Computed values

crystal; space group; system; method; remark; result; measured
SnSi3O8; Immm; -; LAK; -; reciprocal of the direction-averaged inverse hole effective mass 1.361 m_e; -
ordered Hf₀.₂₅Zr₀.₂₅Ti₀.₅Si₂; C222, No. 21; -; PBEsol; -; longest Ti–X distance (X = first-shell neighbor) 2.879 Å; -
ordered Ga₀.₅Al₀.₅As; P3m1, No. 156; -; PBEsol; doubtful; static εr 13; -
SiO2; I-4m2; -1.5% biaxial strain in the (100) plane; Vashishta (force field); -; atomic volume 20 Å3/atom; unstrained SiO2 (P3221): volume = 12.54 Å³/atom (diffraction)
copper cobalt tin selenide; C2, No. 5; -; r2SCAN; -; maximum atom-resolved spin moment 2.306 μB; -
alpha-NiS; P63/mmc; -; PET-OMat-S (machine-learned potential); without LO-TO splitting; highest optical phonon frequency at Γ 245 1/cm; NiS (R3m): highest zone-centre phonon = 370 cm⁻¹ (Raman)
In4PAs2Sb; P3m1; -; PBEsol; -; "arithmetic mean of the Voigt and Reuss shear moduli 23.54 GPa; Young's modulus E in the Hill approximation 61.54 GPa; stiffness matrix element C11 85.50 GPa; stiffness matrix element C12 41.26 GPa; stiffness matrix element C13 30.23 GPa; stiffness matrix element C33 104.3 GPa"; -
TiMoSe₃Te; -; free-standing 2D crystal, cell parameters taken from WMoSe₃Te; optB88-vdW; doubtful; work function φ 5.7 eV; -
C54-titanium disilicide; -; -; PBEsol; -; "unit cell dimension a 4.758 Å; unit cell dimension b 8.177 Å; unit-cell parameter c 8.507 Å; density ρ 4.176 g/cc; average nearest-neighbour interatomic distance 2.524 Å; min. Ti–1NN distance 2.537 Å"; a = 4.8, b = 8.27, c = 8.55 Å (quoted from Rosenkranz and Frommeyer, on the paper's own axes), density = 4 g/cm³ (300 K)
Pb₂BiTaO₆; I4/m, No. 87; -; MACE-MPA-0 (machine-learned potential); -; lowest optical phonon frequency at Γ (imaginary shown as negative) -120.6 1/cm; -
W₂MoS₉; Cmmm, No. 65; -; r2SCAN; -; atomic volume 28 Å3/atom; -
LiAg₂As; Fm3̄m, No. 225; -; LDA; -; calculated electronic band gap 0.0 eV; -
BaPbTi2O6; P4/mmm; -; PBEsol; -; atomic volume 12 Å3/atom; -
CoNiGeSi; P4mm, No. 99; -; SevenNet-0 (machine-learned potential); -; atomic volume 12 Å3/atom; -
2H-tungsten diselenide; P6₃/mmc, No. 194; -1.5% biaxial strain parallel to (0001); PBE+D3(BJ); -; "lowest optical phonon frequency at Γ (imaginary shown as negative) 28.00 1/cm; direction-averaged optical dielectric constant 13.09"; -
Cs₂PbCdBr₆; P4/mmm, No. 123; -; PBEsol; -; calculated minimum direct band gap 1.852 eV; -
ordered Sn₀.₁₂₅Si₀.₃₇₅Ge₀.₅; P4̄3m, No. 215; -1.5% biaxial strain parallel to (111); B3PW91; -; calculated minimum direct band gap 1.295 eV; -
Pb₂AlTaO₆; P4/mmm, No. 123; -; PBEsol; -; ΔHf -2.4 eV atom⁻¹; -
nickel monosilicide; Pmmn, No. 59; -; rev-vdW-DF2; doubtful: it relaxed to a cell whose proportions differ from the given one's by over 8%; calculated electronic band gap 0.0 eV; NiSi (Pnma): band gap = 0 eV (metallic, no gap)
ordered W₀.₅Mo₀.₅Co₃; P6̄m2, No. 187; -1% biaxial strain parallel to (0001); LDA; -; net spin moment 0.1 μB/atom; -
MgZn3O4; Pm; +1.5% biaxial strain in the (010) plane; PBE0@PBE; -; calculated electronic band gap 3.6 eV; MgZn3O4 (alloy, P63mc): band gap = 3.83 eV (film, optical absorption)
Ga₂NP; R3m, No. 160; -; LAK; -; calculated electronic band gap 0.0 eV; -
titanium dioxide-II; -; -; GFN1-xTB (tight binding); -; lowest optical phonon frequency at Γ (imaginary shown as negative) 138.5 1/cm; -
AuCu2; I4/mmm; -; PBE; -; atomic volume 14 Å3/atom; -